First-principles data

Within DFT-r2SCAN, NiPt3Si4 (P21/m) is found to have a volume per atom of 14.3 A^3/atom.
Within perturbation theory (r²SCAN), Sr2PBr (R-3m) is found to have an electronic contribution to the dielectric constant as entered in AMSET of 4.9.
AgCuZnSiSe4 (I-4) was studied in phonons at Γ and the response to a field (r²SCAN), where its static dielectric constant used in AMSET equals 10.6 and its effective PO phonon energy ħω_PO equals 27 meV.
The (0 0 1) facet of Mn2GaGe (P21) was studied in DFT-r2SCAN, where its E_surf equals 1.11 J/m².
Within DFT-HSE06, Hg2SnSe4 (I-4) is found to have an electron Fermi-surface complexity factor calculated with the HSE06 hybrid functional of 0.9, a HSE06 conduction-band effective mass in the light-mass direction of 0.10 m_e, an effective mass m* of electrons along the axis of largest mass from the HSE06 hybrid functional of 0.12 m_e, a HSE06 minimum direct CB1–CB2 splitting near the CBM of 1.96 eV, an assured electron complexity factor (HSE06) of 0.9 and an assured electron DOS mass mde calculated with the HSE06 hybrid functional of 0.10 m_e.
Within r²SCAN+rVV10, Y4Mg3Rh2 (P2/m) is found to have a volume per atom of 24.6 A^3/atom.
Ba2CaO3 (P-3m1) was studied in DFT-r2SCAN, where its incompressibility equals 84 GPa.
Within DFT-r2SCAN, Ca2Zn7Ga (Amm2) is found to have a volume per atom of 18.6 A^3/atom.
olivine-type Mg2SiS4 was studied in r²SCAN+rVV10, where its incompressibility equals 62 GPa.
The (001) surface of Ag2Au3Zn3 (Immm) was studied in DFT-r2SCAN, where its E_surf equals 1.04 J/m².
Within DFT-HSE06, K4MgF6 (R-3c) is found to have a computed Eg of 8.47 eV.
KZrVF7 (Pnna) was studied in r²SCAN+U, where its density ρ equals 3.72 g/cm3 and its decomposition energy ΔEd (compound minus competing phases) equals 7 meV atom⁻¹.
CrB-type manganese monoboride was studied in DFT-r2SCAN, where its incompressibility equals 252 GPa.
Nd2Fe12P7 (P-6) was studied in DFT-r2SCAN, where its volume per atom equals 13.2 A^3/atom. When it is measured, the volume is 13.16 Å³/atom (diffraction).
Within HSE06+D3, ZrOTe (P4/nmm) is found to have a computed Eg (direct) of 1.32 eV, a computed Eg (with SOC) of 0.89 eV, a density ρ of 7.05 g/cm3 and a decomposition energy ΔEd (compound minus competing phases) of 4 meV atom⁻¹.
Within a photodiode's simulation (drift-diffusion, with HSE06's gap and AMSET on r²SCAN's bands), samarium scandium oxide (SmScO3) (Pnma) (remark: for evenly absorbed light, since the calculation absorbs none) is found to have a photodetector bandwidth of 1.79 GHz and a saturation photocurrent density of 1520.9 A/cm².
scheelite-type calcium molybdenum oxide (I41/a) was studied in DFT-r2SCAN, where its E_f equals -2.76 eV/atom. When it is measured, the formation enthalpy is -2.6681 eV/atom (298 K).
Within DFT-r2SCAN, LiGaTeS (Pna21) is found to have an incompressibility of 35 GPa.
Within r²SCAN+U, gallium orthotantalate (GaTaO4) (I41md) is found to have an incompressibility of 233 GPa.
KLaTe2 (R-3m) was studied in DFT-HSE06, where its volume per atom equals 39.3 A^3/atom. Experimentally, it has a volume of 38.36 Å³/atom (diffraction).
Within AMSET without the carriers' screening of phonons (r²SCAN's bands fitted to HSE06's, with spin-orbit coupling), Ca3Bi2Te6 (R-3m) is found to have an electron mobility at 600 K (AMSET) of 31 cm² V⁻¹ s⁻¹, a maximum n-type power factor at 600 K (AMSET) of 2.9 μW/(cm K²), a thermoelectric power from AMSET for 10¹⁹ electrons/cm³ at 600 K of -205 μV/K, a maximum n-type thermoelectric figure of merit at 600 K for an assumed κL of 0.12, an AMSET electron mobility along the second-best axis at 600 K of 45 cm² V⁻¹ s⁻¹ and an intrinsic electron–polar-phonon scattering rate at 600 K of 168.2 per ps.
Within Boltzmann equation in r²SCAN, Sr3P4 (Fdd2) (temperature: 300) is found to have a direction-averaged lattice contribution to the thermal conductivity at 300 K from Boltzmann transport theory at the r2SCAN level of 2.31 W/m-K, a smallest principal value of the lattice thermal conductivity tensor at 300 K from the Boltzmann transport equation with r²SCAN of 2.01 W/m-K, a ratio of largest to smallest principal lattice thermal conductivity at 300 K from the phonon Boltzmann equation at the r²SCAN level of 1.28, a mean relative phonon linewidth at 300 K (BTE, r2SCAN) of 2.04 % and a Wigner coherence term as a fraction of the total lattice thermal conductivity at 300 K (r2SCAN, Boltzmann transport) of 6.41 %.
Within HSEsol, Ga2TiO5 (Cmcm) is found to have a computed Eg (direct) of 4.79 eV, a density ρ of 5.13 g/cm3 and a decomposition energy ΔEd (compound minus competing phases) of 41 meV atom⁻¹.
TlTiSbO6 (P312) was studied in the Bethe-Salpeter equation for an X-ray absorption spectrum (on r²SCAN's bands), where its X-ray absorption cross section at the first maximum of the oxygen K edge from the Bethe–Salpeter equation equals 1.56 Mb.